Simulation summary

- Ta3Al5 in Pmmm, no. 47, +1.2% biaxial strain in the (010) plane: r2SCAN meta-GGA lattice constant a 3.897 Å, b lattice parameter 4.008 Å, c-axis lattice parameter 8.341 Å, volumetric mass density 8.638 g/cm3, mean distance to the closest neighbouring atom 2.779 Å, shortest bond length from Al to its first coordination sphere 2.749 Å
- Ga3Li in Pm-3m, no. 221: DFT (PBE) lattice constant a 4.082 Å, volumetric mass density 5.275 g/cm3, mean distance to the closest neighbouring atom 2.887 Å, shortest bond length from Li to its first coordination sphere 2.887 Å, maximum first-shell Li–neighbour separation r_max 2.887 Å
- CaZnSn2 in P4/mmm, no. 123: PBEsol+D3(BJ) (remark: doubtful: it includes the strain energy of another functional's geometry) formation enthalpy -0.38 eV per atom
- FeCoNi2 in R3m, no. 160: PET-OMat-S (machine-learned potential) volume per atom 11.2 Å³ per atom
- Ru4Ge3Si in R3, no. 146: HSE06 hybrid DFT (remark: doubtful: the step to a band edge, which was taken from another method's bands, may not hold here) calculated band gap 0.52 eV
- Pt2GeSi in P21/m, no. 11: DFT (PBE) (remark: doubtful: it includes the strain energy of another functional's geometry) formation enthalpy -0.56 eV per atom
- FePdCo2 in I4/mmm, no. 139, -2.4% biaxial strain in the (001) plane: DFT (PBEsol) volume per atom 11.6 Å³ per atom
- cubic Rb2AgSbCl6: r2SCAN meta-GGA volumetric mass density 3.407 g/cm3, mean distance to the closest neighbouring atom 2.864 Å, lattice constant a 10.61 Å, average distance from the Ag site to its 6 nearest neighbors 2.669 Å
- TaNbN2 in P-6, -4.5% uniaxial strain along [0001]: PET-OMAD-S (machine-learned potential) strain-induced change in total energy 40.80 meV atom⁻¹, σ (uniaxial, tension positive) -26.19 GPa
- MgBeSe2 in P63mc: DFT (PBEsol) orientationally averaged effective hole mass (harmonic average) 0.524 m0
- AuCu6 in R-3m, no. 166, -1% uniaxial strain along [0001]: GFN1-xTB (tight binding) volume per atom 14.9 Å³ per atom
- CrSi2 (chromium disilicide) in P6422, no. 181, at 1.5 GPa: DFT (PBE) lattice constant a 4.393 Å, c-axis lattice parameter 6.346 Å, volumetric mass density 5.080 g/cm3, mean distance to the closest neighbouring atom 2.466 Å, shortest bond length from Cr to its first coordination sphere 2.467 Å, maximum first-shell Cr–neighbour separation r_max 2.540 Å [lab value: CrSi2 (C40, P6222) at ambient pressure: density = 4910 kg/m³; CrSi2 (P6222) at ambient pressure: a = 4.431, c = 6.364 Å (single crystal, XRD)]
- Na2Li2Se3O in P3m1: r2SCAN+D4 orientationally averaged effective hole mass (harmonic average) 0.797 m0
- AsNbTe4, sheet: RPBE+SOC (remark: doubtful) work function Φ 4.43 eV
- Cu2CoSiS4 in I-42m, no. 121, at 2.5 GPa: DFT (PBEsol) calculated band gap 0.00 eV
- In4P2AsSb in Pm, no. 6: PET-OMat-S (machine-learned potential) (remark: without LO-TO splitting) highest optical phonon frequency at Γ 283 cm-1
- GeSi5C5Sn in P3m1, no. 156, -1.2% biaxial strain in the (0001) plane: rev-vdW-DF2 strain perpendicular to the (0001) plane 0.156 %
- Ni3Sn2Bi2 in C2/m, no. 12: DFT (PBEsol) density of states within about 0.2 eV of the Fermi energy 0.455 states/eV per atom
- BN (boron nitride) in F-43m, no. 216: r2SCAN+D4 calculated minimum direct band gap 9.561 eV [lab value: BN (hexagonal layered, P63/mmc): smallest direct gap = 6.36 eV (film, 300 K, photocurrent excitation spectroscopy)]
- AuCu9Ga2 in P3m1, -0.8% biaxial strain in the (0001) plane: DFT (PBE) lattice constant a 2.707 Å, c-axis lattice parameter 25.32 Å, volumetric mass density 9.386 g/cm3, mean distance to the closest neighbouring atom 2.592 Å, shortest bond length from Au to its first coordination sphere 2.707 Å, maximum first-shell Au–neighbour separation r_max 2.802 Å
- BaSrZrPbO6 in Pmmm, no. 47: DFT (PBEsol) formation enthalpy -2.57 eV per atom
- W2Mo3N5 in P-6m2, no. 187, +0.8% uniaxial strain along [0001]: MACE-MPA-0 (machine-learned potential) volume per atom 9.9 Å³ per atom
- LaHfNO2 in I212121, no. 24: r2SCAN meta-GGA maximum first-shell N–neighbour separation r_max 2.069 Å
- SnGeO4 in P21/c, no. 14, +1.6% biaxial strain in the (001) plane, other dimensions held: DFT (PBEsol) softest optical mode frequency at q = 0 (negative if unstable) 56.12 cm-1